Simulation summary

A substitutional antimony impurity at the phosphorus site (Sb_P) in rhombohedral Al2Ga4PAs5 (R3, no. 146) (site fraction 1/4) was studied in DFT (PBEsol), where its theoretical widest gap near the Fermi level equals 0.756 eV and its theoretical gap between filled and empty levels equals 0.756 eV.

The (1 0 0) surface plane of tetragonal SnCs2Br4I2 (I4/mmm, no. 139) (film 15.9 angstroms in thickness) was studied in HISS, where its theoretical band gap equals 2.48 eV. When SnCs2Br4I2 (alloy, Fm-3m) is measured, the optical gap is 1.63 eV (film, UV-vis-NIR absorption edge).

Within LDA+U, a substitutional iron impurity at the nickel site (Fe_Ni) in trigonal Ni2SrF6 (P-31m, no. 162) (site fraction 1/6) is found to have a theoretical widest gap near the Fermi level of 2.224 eV and a theoretical gap between filled and empty levels of 1.708 eV.

A neutral H vacancy in LiH2AsOF6 (Imma) (44-atom cell, from the pure elements) was studied in SevenNet-0 (machine-learned potential), where its defect formation energy equals 3.46 eV.

Ti substituting for Mn in ZrMnIr (C2/m) (1 in 12) was studied in r2SCAN meta-GGA, where its density of states within about 0.4 eV of the Fermi level equals 0.778 states/eV per atom, its spin polarisation near the Fermi level equals -1.84 % and its largest spin moment on one atom equals 3.086 μB.

Within MS-B86bl, a substitutional cadmium impurity at the aluminum site (Cd_Al) in orthorhombic AlPd2 (Pnma, no. 62) (site fraction 1/8) is found to have a substitution energy of 2.03 eV.

Within WC, Cs2TaF2Br4 (C2/m) is found to have a density of states within about 0.2 eV of the Fermi level of 0.513 states/eV per atom.

Within r2SCAN meta-GGA, MnPt5P (P4/mmm) is found to have a density of states within about 0.4 eV of the Fermi level of 0.407 states/eV per atom, a spin polarisation near the Fermi level of 21.73 % and a largest spin moment on one atom of 4.275 μB. As measured, it has an ordered moment of 3.051 μB (for Mn, 9 K, powder neutron diffraction).